Calculated properties

When rhombohedral Si$_{3}$C (R3) is calculated with optB88-vdW, the calculated largest eigenvalue gap in the neighborhood of the Fermi level is 0.726 eV and the calculated energy gap between occupied and unoccupied states is 0.726 eV.
We ran HSE06 on a neutral Zn vacancy (site 7 of 7) in monoclinic HgZn$_{7}$SeTe$_{7}$ (Pm) (32-atom cell) and found that its calculated largest eigenvalue gap in the neighborhood of the Fermi level is 1.366 eV and its calculated energy gap between occupied and unoccupied states is 0.000 eV.
When KCuS (P63/mmc) is calculated with HISS, the calculated largest eigenvalue gap in the neighborhood of the Fermi level is 2.165 eV and the calculated energy gap between occupied and unoccupied states is 2.165 eV.
We ran HSE06 on a Hg-on-Zn substitution in monoclinic Cu$_{2}$ZnSiSTe$_{3}$ (Cm) (1 in 4) and found that its calculated largest eigenvalue gap in the neighborhood of the Fermi level is 1.079 eV and its calculated energy gap between occupied and unoccupied states is 1.079 eV.
We ran r2SCAN+rVV10 on an Ag-on-Lu substitution in monoclinic Lu$_{2}$Si$_{2}$O$_{7}$ (C2/m) (1 in 6) and found that its calculated largest eigenvalue gap in the neighborhood of the Fermi level is 3.948 eV and its calculated energy gap between occupied and unoccupied states is 0.864 eV. In experiments on undoped Lu2Si2O7 (C2/m), the optical gap is 7.15 eV (10 K, exciton peak in synchrotron VUV luminescence excitation).
We ran DD-RSH-CAM on triclinic Ca$_{4}$Al$_{5}$NiO$_{13}$ (P1) (far pair) and found that its calculated largest eigenvalue gap in the neighborhood of the Fermi level is 7.455 eV, its calculated energy gap between occupied and unoccupied states is 7.455 eV, its total magnetic moment per cell is 6 μB and its highest spin magnetic moment among all atomic sites is 2.444 μB.
When a Fe-on-Mn substitution in orthorhombic Cu$_{2}$MnZrS$_{4}$ (Fmm2) (1 in 4) is calculated with HSE06 (remark: doubtful), the calculated largest eigenvalue gap in the neighborhood of the Fermi level is 2.229 eV.
We ran AM05 on K substituting for Sr in perovskite SrHfS3 (Pnma) (1 in 8) and found that its calculated largest eigenvalue gap in the neighborhood of the Fermi level is 1.375 eV and its calculated energy gap between occupied and unoccupied states is 0.000 eV.
When Ge substituting for Sn in Cd2SnSe4 (I-4) (1 in 5) is calculated with LDA, the calculated largest eigenvalue gap in the neighborhood of the Fermi level is 0.599 eV and the calculated energy gap between occupied and unoccupied states is 0.599 eV.
We ran HSE06 on Ag substituting for Cd (site 1 of 4) in Cd4Zn3Te7 (R3m) (1 in 12) and found that its calculated largest eigenvalue gap in the neighborhood of the Fermi level is 1.361 eV and its calculated energy gap between occupied and unoccupied states is 0.000 eV.
When KB3S5 (P1) is calculated with DD-RSH-CAM, the calculated largest eigenvalue gap in the neighborhood of the Fermi level is 4.517 eV and the calculated energy gap between occupied and unoccupied states is 4.517 eV.
When wurtzite InN (P63mc) is calculated with TPSSh, the calculated largest eigenvalue gap in the neighborhood of the Fermi level is 0.291 eV and the calculated energy gap between occupied and unoccupied states is 0.291 eV. In experiments on it, the band gap is 0.69 eV.
When a Sb-on-Cu substitution in cubic CuBC$_{4}$N$_{4}$ (P-43m) (1 in 4) is calculated with r2SCAN+rVV10, the calculated largest eigenvalue gap in the neighborhood of the Fermi level is 1.654 eV and the calculated energy gap between occupied and unoccupied states is 1.654 eV.
When a neutral Ga-on-Al antisite (site 2 of 3) in tetragonal GaAl$_{5}$As$_{6}$ (P-4m2) (48-atom cell) is calculated with DSH, the calculated largest eigenvalue gap in the neighborhood of the Fermi level is 2.186 eV and the calculated energy gap between occupied and unoccupied states is 2.186 eV.
When Ti2Sn2SSe7 (P3m1) is calculated with HSE06+D3(BJ), the calculated largest eigenvalue gap in the neighborhood of the Fermi level is 0.604 eV and the calculated energy gap between occupied and unoccupied states is 0.604 eV.
When β-BiF$_{3}$ is calculated with GGA-PBEsol, the calculated largest eigenvalue gap in the neighborhood of the Fermi level is 4.717 eV and the calculated energy gap between occupied and unoccupied states is 4.717 eV.
We ran DSH on a neutral Mg vacancy (site 3 of 3) in Mg5VO6 (C2/m) (36-atom cell) (remark: doubtful) and found that its calculated largest eigenvalue gap in the neighborhood of the Fermi level is 3.208 eV.
When monoclinic Pb$_{4}$CdSTe$_{4}$ (C2/m) is calculated with HSE06 (remark: doubtful: the k-points may have missed a band edge, or a crossing of bands), the calculated largest eigenvalue gap in the neighborhood of the Fermi level is 0.974 eV and the calculated energy gap between occupied and unoccupied states is 0.974 eV.
When tetragonal Fr$_{2}$RbNbTe$_{4}$ (I-42m) is calculated with DD-r2SCANH, the calculated largest eigenvalue gap in the neighborhood of the Fermi level is 2.710 eV and the calculated energy gap between occupied and unoccupied states is 2.710 eV.
When a Sn-on-Ge substitution in clinoenstatite-type MgGeO$_{3}$ (1 in 8) is calculated with TM, the calculated largest eigenvalue gap in the neighborhood of the Fermi level is 2.651 eV and the calculated energy gap between occupied and unoccupied states is 2.651 eV. Measurements on undoped MgGeO3 (Pbca) find an optical gap of 5.68 eV (polycrystal, 295 K, diffuse reflectance).
We ran mBJ on orthorhombic Cd$_{3}$HgSe$_{2}$Te$_{2}$ (Amm2) and found that its calculated largest eigenvalue gap in the neighborhood of the Fermi level is 1.011 eV and its calculated energy gap between occupied and unoccupied states is 1.011 eV.
We ran r2SCANh on a Zr-on-Ti substitution in trigonal Ti$_{2}$MnF$_{9}$ (P-3m1) (16.7% Zr) and found that its calculated largest eigenvalue gap in the neighborhood of the Fermi level is 1.471 eV, its calculated energy gap between occupied and unoccupied states is 0.372 eV, its total magnetic moment per cell is 18 μB and its highest spin magnetic moment among all atomic sites is 4.393 μB.
We ran HISS on a Cu-on-Bi substitution in eulytite (Bi$_{4}$Si$_{3}$O$_{12}$) (1 in 8) and found that its calculated largest eigenvalue gap in the neighborhood of the Fermi level is 4.434 eV, its calculated energy gap between occupied and unoccupied states is 1.460 eV, its total magnetic moment per cell is 2 μB and its highest spin magnetic moment among all atomic sites is 1.011 μB. In the lab, undoped Bi4Si3O12 (I-43d) shows an optical gap of 4.35 eV (single crystal, transmission cut-off wavelength).
We ran r²SCAN on a neutral As-on-In antisite (next to 2 As and 2 P) in orthorhombic InAlPAs (Pmm2) (32-atom cell) and found that its calculated largest eigenvalue gap in the neighborhood of the Fermi level is 0.447 eV and its calculated energy gap between occupied and unoccupied states is 0.447 eV.
We ran GGA-PBEsol on a Cd-on-B substitution in rhombohedral MnB$_{2}$GeO$_{6}$ (R-3) (1 in 8) and found that its calculated largest eigenvalue gap in the neighborhood of the Fermi level is 1.431 eV and its calculated energy gap between occupied and unoccupied states is 0.000 eV.
We ran HSE06 on a neutral Sn vacancy in trigonal ZrSn$_{2}$O$_{6}$ (P-31m) (27-atom cell) and found that its calculated largest eigenvalue gap in the neighborhood of the Fermi level is 2.579 eV, its calculated energy gap between occupied and unoccupied states is 0.000 eV, its total magnetic moment per cell is 4 μB and its highest spin magnetic moment among all atomic sites is 0.431 μB.
We ran optB88-vdW on a Si-on-P substitution in tetragonal BaMg$_{2}$P$_{2}$ (I4/mmm) (1 in 18) (remark: doubtful) and found that its calculated largest eigenvalue gap in the neighborhood of the Fermi level is 0.245 eV.
We ran r²SCAN on a Cl-on-Se substitution (site 1 of 2) in monoclinic Sc$_{2}$Se$_{3}$ (C2/m) (1 in 18) and found that its calculated largest eigenvalue gap in the neighborhood of the Fermi level is 1.061 eV and its calculated energy gap between occupied and unoccupied states is 0.000 eV. When undoped Sc2Se3 (Fddd) is measured, the band gap is 2.13 eV.
When a neutral Ra vacancy in orthorhombic RaAg$_{2}$SnSe$_{4}$ (I222) (32-atom cell) is calculated with TM, the calculated largest eigenvalue gap in the neighborhood of the Fermi level is 0.583 eV and the calculated energy gap between occupied and unoccupied states is 0.000 eV.
When monoclinic ordered SnS$_{1.2}$Se$_{0.8}$ (Cm) is calculated with HSE06+D3(BJ), the calculated largest eigenvalue gap in the neighborhood of the Fermi level is 1.553 eV and the calculated energy gap between occupied and unoccupied states is 1.553 eV. Experiment gives SnS1.2Se0.8 (alloy, P-3m1) a band gap of 1.71 eV (300 K, piezoreflectance).
We ran DSH on a Hf-on-vanadium substitution in orthorhombic ScVO$_{4}$ (Cmcm) (1 in 6) and found that its calculated largest eigenvalue gap in the neighborhood of the Fermi level is 3.512 eV, its calculated energy gap between occupied and unoccupied states is 1.245 eV, its total magnetic moment per cell is 1 μB and its highest spin magnetic moment among all atomic sites is 0.460 μB. When undoped ScVO4 (I41/amd) is measured, the optical gap is 3.49 eV (77 K, lowest band of the luminescence excitation spectrum).
We ran HSE06 on a Si-on-Sb substitution (site 5 of 6) in monoclinic ordered In$_{0.5}$Ga$_{0.5}$Sb (Pm) (1 in 12) and found that its calculated largest eigenvalue gap in the neighborhood of the Fermi level is 0.272 eV and its calculated energy gap between occupied and unoccupied states is 0.000 eV. Measurements on undoped In0.5Ga0.5Sb (alloy, F-43m) find a band gap of 0.43 eV.